Cs2Na2OBr2 in I4/mmm by HSE06@PBE → calculated band-gap energy 2.4 eV
pyrite-type MgF₂ by PBE → electron effective mass m* 0.50 m0
BAs, two-dimensional crystal by r²SCAN+D3(BJ) → CBM depth below vacuum 4.1 eV
cesium rubidium cadmium fluoride CsRbCd₂F₆ in Fm3̄m, #225, uniaxial strain ∥ [111]: +1% by mBJ (remark: doubtful) → harmonic average of the effective mass of holes over crystal directions 1.245 m0
C54 TiGe2 in Fddd, -2.25% biaxial strain in the (001) plane by revTPSS → calculated band-gap energy 0.0 eV; vs experiment: unstrained TiGe2 (Fddd): band gap 0 eV (metallic, no gap)
W5Ni in Cmmm, at 7.5 GPa by LDA → average DOS within approximately ±0.2 eV of the Fermi level 0.796 states/eV per atom
hafnium zirconium nitride Hf₅ZrN₆ in P2/m, #10, -1% biaxial strain parallel to (001) by PET-OMat-S (machine-learned potential) → atomic volume 12 Å³/atom
GePb₃ in P4̄m2, #115 by PBE → atomic volume 39 Å³/atom
scandium gallium nitride ScGaN₂ in R3̄m, #166 by HSE06 → calculated band-gap energy 2.7 eV
strontium tin antimonide SrSn₂Sb₂ in P3̄m1, #164 by SevenNet-l3i5 (machine-learned potential) (remark: without LO-TO splitting) → top zone-centre optical mode 124 cm⁻¹
Ga5PSb4 in P4/mmm by LDA (remark: doubtful) → average DOS within approximately ±0.2 eV of the Fermi level 0.460 states/eV per atom
purple plague (Al₂Au) by PET-OMAD-S (machine-learned potential) (remark: without LO-TO splitting) → top zone-centre optical mode 260 cm⁻¹
TiTaCoAl intermetallic in Pmmm, #47, applied [001]–[100] shear of +1.12% by PBE → average nearest-neighbor distance ⟨dNN⟩ 2.689 angstrom, distance from titanium to the closest atom in its first coordination shell 2.689 angstrom, first-shell Ti bond distance (max.) 2.876 angstrom
As₄S₃Se₃ in Cm, #8, -0.75% biaxial strain parallel to (100) by MACE-MPA-0+D3(BJ) (machine-learned potential) → energy relative to the unstrained structure 0.561 meV per atom, average in-plane stress (tensile positive) -0.526 GPa
Pb4CdSe5 in I4/mmm by PET-OMat-S (machine-learned potential) → B0 42 GPa
Al₄Sb₃As in Amm2, #38 by PBE (remark: without LO-TO splitting) → top zone-centre optical mode 340 cm⁻¹
Ga3AlN2As2 in Cmm2, -2% biaxial strain in the (001) plane by PBEsol → average DOS within approximately ±0.2 eV of the Fermi level 0.168 states/eV per atom, energy relative to the unstrained structure 5.567 meV per atom, average in-plane stress (tensile positive) -2.937 GPa
AgAu2In in F-43m by PBEsol → average DOS within approximately ±0.2 eV of the Fermi level 0.269 states/eV per atom, Fermi velocity averaged over the Fermi surface 13.28 10⁵ m/s
Sn₃GeS₄Se₄ in P3̄m1, #164 by GW (G0W0@PBE) → calculated Eg^dir 1.217 eV
magnesium oxide MgO in Fm3̄m, #225 by GW (G0W0@PBE) → calculated band-gap energy 7.2 eV; vs experiment: band gap 8.0 eV (rock-salt, approximate value)
lanthanum silver copper arsenide La₂AgCuAs₄ in P4̄m2, #115, using the La₂AgCuSb₄ cell parameters by PBEsol → average DOS within approximately ±0.2 eV of the Fermi level 0.431 states/eV per atom
SnAl₃ intermetallic in Cmmm, #65 by PBEsol (remark: without LO-TO splitting) → top zone-centre optical mode 254 cm⁻¹
indium gallium aluminum antimonide InGa₃AlSb₅ in R3m, #160 by PBE → B0 43 GPa
α-Sn in Fd3̄m, #227 by LDA (remark: without LO-TO splitting) → top zone-centre optical mode 189 cm⁻¹; vs experiment: Sn (alpha (diamond cubic), Fd-3m): highest zone-centre phonon 196.7 cm⁻¹ (film, 300 K, Raman mapping)